DFT results

We ran SevenNet-l3i5 (machine-learned potential) on SnSiO<sub>4</sub> (Cmmm) and found that its volume per atom is 10.1 Å³/atom.
We ran PET-OMAD-S (machine-learned potential) on In<sub>4</sub>PAs<sub>3</sub> (P-43m) (-0.8% axial strain in the [111] direction) and found that its volume per atom is 27.4 Å³/atom.
When Sn3Si5 (Cmm2) (+2% uniaxial strain along [100]) is calculated with SCAN, the volume per atom is 25.3 Å³/atom.
We ran r2SCAN on ThOs<sub>2</sub>Ge<sub>2</sub> (I4/mmm) and found that its volume per atom is 18.4 Å³/atom.
When Mn<sub>2</sub>CoNiSb<sub>2</sub> (R3m) (at 12 GPa) is calculated with PBEsol, the volume per atom is 14.8 Å³/atom.
Experimentally, LiF (Fm-3m) has a volume of 8.17 Å³/atom (diffraction). When LiF (Fm-3m) is calculated with PET-MAD-S 1.6 (machine-learned potential), the volume per atom is 8.0 Å³/atom.
As measured, LaMnO3 (R-3c) has a volume of 11.80 Å³/atom (diffraction). We ran r2SCAN on LaMnO<sub>3</sub> (R-3c) and found that its volume per atom is 12.0 Å³/atom.
We ran PBE+U on LiCrMn<sub>3</sub>O<sub>8</sub> (R3m) and found that its volume per atom is 11.0 Å³/atom.
When WMoS<sub>4</sub> (R3m) (under biaxial strain of +0.75% in the (0001) plane) is calculated with PET-OMat-S+D3(BJ) (machine-learned potential), the volume per atom is 17.7 Å³/atom.
When W<sub>2</sub>MoReS<sub>8</sub> (Cm) is calculated with PBE+D3(BJ), the volume per atom is 17.3 Å³/atom.
We ran MACE-MPA-0+D3(BJ) (machine-learned potential) on PrBiTe<sub>2</sub>Cl<sub>2</sub> (P4mm) (-0.5% axial strain in the [110] direction) and found that its volume per atom is 27.7 Å³/atom.
We ran PBEsol on Ge<sub>3</sub>Si<sub>3</sub>N<sub>8</sub> (P-6) (-2% axial strain in the [11-20] direction) and found that its volume per atom is 11.3 Å³/atom.